Calculations on the Co-Cu-Au-Sn compound CoCuAu<sub>4</sub>Sn<sub>8</sub> (No. 2) with DFT (PBEsol) yield a cell volume per atom of 21.6 Å3/atom.
Calculations on lead hafnium oxide (PbHfO<sub>3</sub>) (No. 148) with DFT (PBEsol) yield a cell volume per atom of 16.5 Å3/atom. When PbHfO3 (Pbam) is measured, the volume is 14.12 Å³/atom (diffraction).
Calculations on the V-Pd compound VPd (No. 62) with DFT (r2SCAN) yield a cell volume per atom of 13.9 Å3/atom.
Calculations on LaIrSbO (No. 129) with r2SCAN+D3(BJ)-ATM yield a cell volume per atom of 19.8 Å3/atom.
Calculations on Sn<sub>2</sub>PbGe<sub>2</sub>STe<sub>4</sub> (No. 1) with PET-MAD-S 1.6 (machine-learned potential) yield a cell volume per atom of 31.1 Å3/atom.
With GFN1-xTB (tight binding), we obtain for W<sub>3</sub>SeS<sub>5</sub> (No. 8) (remark: doubtful: it relaxed to a cell whose proportions differ from the given one's by over 8%) a cell volume per atom of 17.2 Å3/atom.
Calculations on BaTa2S6 (C2/m) with DFT (r2SCAN) yield a cell volume per atom of 27.1 Å3/atom.
With DFT (r2SCAN), we obtain for the Hf-Pt-Cu compound HfPt<sub>2</sub>Cu (No. 59) a cell volume per atom of 15.5 Å3/atom.